- LaYIn2O6 in Pmn21, No. 31: SevenNet-0 (machine-learned potential) formation enthalpy -2.55 eV atom⁻¹
- ordered Y2NBr1.5Cl1.5 in Cm, No. 8: r2SCAN+D3(BJ)-ATM electron band mass 1.30 mₑ
- ZnGeTe2 in R3m, No. 160: PBEsol0 computed band gap E_g 2.05 eV
- LiSrZnF6 in P312, No. 149: r²SCAN computed band gap E_g 0.00 eV
- Ga4BAs5 in I-4m2, No. 119: GGA-PBEsol mean atomic volume 20.7 Å^3/atom
- GaTaO4 in Cmmm, No. 65: RPA@r2SCAN (remark: doubtful: it includes the strain energy of another functional's geometry) formation enthalpy -2.63 eV atom⁻¹
- AgF2 in P21/c, No. 14, +0.5% (001) biaxial strain: GGA-PBEsol minimum optical phonon frequency ω_min at the Γ point (imaginary modes negative) 54.77 1/cm
- Ti2VSi3 in Amm2, No. 38, -1.6% (100) biaxial strain: TASK mean density of states in a window of roughly ±0.2 eV centred on E_F 0.456 states/eV per atom
- BeZnS2 in Pmc21: r2SCAN+rVV10 computed direct gap E_g,dir 3.851 eV
- Li2HgSiS3Se in Cm: r²SCAN static dielectric constant ε_0 10.6
- Mn2As2O7 in C2/m: HSE (remark: not the ground state) mean atomic volume 12.7 Å^3/atom [experimental value: volume = 12.57 Å³/atom (295 K, diffraction)]
- ordered Al0.5In0.5F2 in C2/c, No. 15: GGA-PBEsol formation enthalpy -2.91 eV atom⁻¹
- antiperovskite Sr3SnO: HISS+SOC mean atomic volume 27.0 Å^3/atom
- BeSe in P4/nmm: r2SCAN+D3(BJ) computed band gap E_g 3.17 eV [experimental value: BeSe (F-43m): band gap = 4.2 eV]
- WTi3CN in Amm2: HISS mean density of states in a window of roughly ±0.2 eV centred on E_F 0.381 states/eV per atom
- Nb6CN5 in P-31m: SCAN+rVV10 mean atomic volume 10.6 Å^3/atom